Computed values

In experiments on K2Hg3Ge2S8 (C2), the band gap is 2.7 eV (monoclinic). Calculations on K2Hg3Ge2S8 (C2) with HSE06 yield a calculated smallest direct gap of 2.99 eV, a calculated band gap including spin-orbit coupling of 2.33 eV and a calculated direct band gap with SOC of 2.97 eV.
With HSE06, we obtain for cubic Mg3HgS4 (magnesium mercury sulfide) (P-43m) a calculated smallest direct gap of 2.98 eV, a calculated band gap including spin-orbit coupling of 2.94 eV and a calculated direct band gap with SOC of 2.94 eV.
With r2SCAN+rVV10, we obtain for KNa4I5 (Immm) a calculated smallest direct gap of 4.35 eV and a calculated band gap including spin-orbit coupling of 4.03 eV.
Calculations on Ce2NiPuS5 (Cmc21) with HSE06 yield a calculated smallest direct gap of 0.29 eV.
Calculations on CsZnCrCl6 (P312) with HSE06 yield a calculated smallest direct gap of 4.29 eV.
Calculations on monoclinic O8RbRuS2 (C2/m) with r2SCAN yield a calculated smallest direct gap of 0.77 eV.
When Li2In2GeS6 (Cc) is measured, the band gap is 3.45 eV (powder). Calculations on Li2In2GeS6 (Cc) with r2SCAN yield a calculated smallest direct gap of 2.48 eV.
Calculations on C10H12N2O3S (P-1) with HSE06 yield a calculated smallest direct gap of 3.24 eV and a calculated band gap including spin-orbit coupling of 3.18 eV.